| formula | symmetry | system | functional | remark | result | measured |
|---|---|---|---|---|---|---|
| trigonal CuBiSe2 | #156 | - | SevenNet-l3i5 (machine-learned potential) | without LO-TO splitting | highest-frequency Γ mode without LO–TO splitting 161 cm-1 | - |
| orthorhombic ordered Zr0.5Ti0.5Pb | #51 | - | r2SCAN meta-GGA | - | density of states within about 0.4 eV of the Fermi energy 0.512 states/eV per atom | - |
| BaAgVF7 | C2 | - | PBE+U | - | maximum local spin moment 1.060 Bohr magnetons | - |
| tetragonal BaPtSi3 | #107 | -1.5% uniaxial strain along [001] | DFT (PBEsol) | - | atomic volume 19.1 A^3/atom | - |
| rhombohedral CsBe2BO3F2 | #155 | - | DFT (PBE) | - | frequency of the lowest Γ-point optical mode (negative values denote imaginary frequencies) 65.36 cm-1; one-third of the trace of the high-frequency dielectric tensor 2.276; isotropically averaged refractive index n(λ → ∞) 1.509; signed birefringence (nε − nω) -0.067 | size of the birefringence = 0.0614 (single crystal, at 546 nm) |
| rock-salt ZnO | - | +3% shear strain between [110] and [001] | GW (G0W0 from PBE) | - | theoretical energy band gap 1.82 eV | unstrained ZnO (P63mc): band gap = 3.37 eV (powder, 10 K, photoluminescence) |
| monoclinic Cd2MnTe3 | #8 | +3% uniaxial strain along [010], other dimensions held | DFT (PBEsol) | - | net magnetic moment μ 0.00 μB/atom | - |
| SrPbO2 | P4/mmm | - | DFT (PBE) | - | ΘD (elastic) 321.1 K | - |
| tetragonal TlGaSb2 | #115 | - | DFT (PBEsol) | without LO-TO splitting | highest-frequency Γ mode without LO–TO splitting 195 cm-1 | - |
| rhombohedral CoHfO3 | #148 | - | DFT (PBE) | - | ρ_calc 8.094 g/cm^3; avg. NN distance rNN 2.049 Å; unit-cell parameter a 5.358 Å; length of lattice vector c 14.13 Å; mean bond length between the Co site and its 6 nearest neighbours 2.157 Å | - |
| orthorhombic TiWO5 | #31 | +0.75% shear strain between [010] and [100] | r2SCAN meta-GGA | - | theoretical energy band gap 1.20 eV | - |
| Be2Hg3Zn3S8 | P3m1 | - | PET-OMAD-S (machine-learned potential) | - | atomic volume 20.0 A^3/atom | - |
| HfSSe | C2/m | +2.4% shear strain between [010] and [100] | PBE+D3(BJ) | - | average electron effective mass 0.42 m_0 | - |
| cubic KSrNbSbO6 | #216 | - | revTPSS | - | density of states within about 0.2 eV of the Fermi energy 0.161 states/eV per atom | - |
| CuPt-ordered Ga2PAs | R3m | - | SevenNet-0+D3(BJ) (machine-learned potential) | - | atomic volume 21.4 A^3/atom | - |
| wurtzite InSb | P63mc | -1% biaxial strain in the (0001) plane | r2SCAN meta-GGA | doubtful: the gap is so narrow that the bands may be crossed or inverted | theoretical energy band gap 0.09 eV | unstrained InSb (sphalerite, F-43m): band gap = 0.17 eV (300 K, direct) |
| monoclinic FeCo2Pd | #12 | - | DFT (PBEsol) | - | ΔEf 0.16 eV per atom | - |
| HfS2 | - | freestanding sheet, +0.75% uniaxial strain in its plane, at right angles to a shortest lattice vector | DFT (PBEsol) | - | frequency of the lowest Γ-point optical mode (negative values denote imaginary frequencies) 154.5 cm-1 | - |
| zinc-blende InP | F-43m | +2% biaxial strain in the (001) plane, other dimensions held | PET-OMat-S+D3(BJ) (machine-learned potential) | - | frequency of the lowest Γ-point optical mode (negative values denote imaginary frequencies) 280.2 cm-1 | - |
| trigonal ordered GaSe0.5S0.5 | #164 | - | revPBE+D3(BJ) | - | ΔEf -0.68 eV per atom | - |
| monoclinic CoNi3Al4 | #6 | - | DFT (PBE) | - | ΔEf -0.51 eV per atom | - |
| CoSb2 | Pnnm | - | DFT (PBEsol) | - | longest Co–neighbour distance in the first coordination sphere 2.523 Å | - |
| rhombohedral Li3Fe3PtO8 | #166 | - | r2SCAN meta-GGA | not the ground state | maximum local spin moment 4.113 Bohr magnetons | - |
| orthorhombic Ga6P5As | #21 | - | GFN1-xTB (tight binding) | - | frequency of the lowest Γ-point optical mode (negative values denote imaginary frequencies) 77.65 cm-1 | - |